First-principles data

We ran HSE03 on tetragonal Cd2 Ga1 Li1 S4 (space group I-42m) (-3% isotropic strain within the (001) plane) and found that its calculated lowest direct bandgap is 2.796 eV, its E_strained − E_unstrained is 6.739 meV atom⁻¹ and its half-trace of the in-plane stress tensor (compression negative) is -1.620 GPa.
We ran DFT (PBEsol) on Hf4Pt3NiGe4 (space group R3m) and found that its orientationally averaged effective hole mass (harmonic average) is 0.431 m₀, its VRH shear modulus G is 68.69 GPa, its Hill Young's modulus EH is 180.4 GPa, its c11 is 258.4 GPa and its c12 is 117.4 GPa.
When hexagonal iron selenide (FeSe) (space group P6₃/mmc) is calculated with OFR2 (remark: doubtful), the mean atomic volume is 15.5 Å3/atom. In experiments on FeSe (P63/mmc), the volume is 17.02 Å³/atom (diffraction).
When hexagonal Al6 Y2 Zr1 (space group P6/mmm) is calculated with MS0, the DOS within ~0.2 eV of EF is 0.304 states/eV per atom.
We ran r2SCAN+D4 on orthorhombic Ba4 Se1 Te3 (space group Pmmm) (pressure: 6 GPa) and found that its static εr is 10.5.
When tetragonal As1 Ca2 K1 Rb1 Sb1 (space group P4mm) is calculated with PET-OMAD-S (machine-learned potential), the B0 is 20 GPa.
When NbAuAl2 (space group P4/mmm) (+1% biaxial strain in the (100) plane) is calculated with PET-OMat-S (machine-learned potential), the mean atomic volume is 16.5 Å3/atom.
We ran PET-OMat-S (machine-learned potential) on monoclinic Al1 Ga1 S8 W2 (space group Cm) (shear strain of +2.25% between the [010] and [100] directions) (remark: without LO-TO splitting) and found that its highest phonon wavenumber at q = 0 (without LO–TO splitting) is 437 cm⁻¹.
We ran DFT (PBEsol) on tetragonal Al6 Au1 La1 (space group P4/mmm) and found that its c33 is 141.0 GPa, its c44 is 50.90 GPa, its ν (Hill average) is 0.290, its longitudinal wave speed cL in a polycrystal is 5.205 km/s, its transverse elastic wave velocity in the polycrystal is 2.830 km/s and its Debye temperature (elastic) is 347.4 K.
We ran optB86b-vdW on tetragonal Nb2 Ni2 Y1 (space group I4/mmm) and found that its calculated band gap is 0.00 eV.
We ran SCAN+rVV10 on trigonal As1 N1 O1 Th2 (space group P3m1) (+1.5% isotropic strain within the (0001) plane) and found that its mean atomic volume is 20.1 Å3/atom.
We ran optB88-vdW on orthorhombic Ag2 S3 Sb1 (space group Imm2) and found that its DOS within ~0.2 eV of EF is 0.344 states/eV per atom.
We ran DFT (PBEsol) on Ga4B3As7 (space group R3m) (remark: without LO-TO splitting) and found that its highest phonon wavenumber at q = 0 (without LO–TO splitting) is 635 cm⁻¹.
We ran PBE0+SOC on monoclinic Bi2 O4 Sr1 (space group C2/m) and found that its calculated band gap is 4.29 eV.
We ran r2SCAN meta-GGA on tetragonal Pb1 S4 Si1 (space group I-4) and found that its mean atomic volume is 26.5 Å3/atom.
When orthorhombic Ag3 Al1 (space group Imm2) is calculated with DFT (PBEsol), the softest optical mode frequency at q = 0 (negative if unstable) is 60.70 cm⁻¹.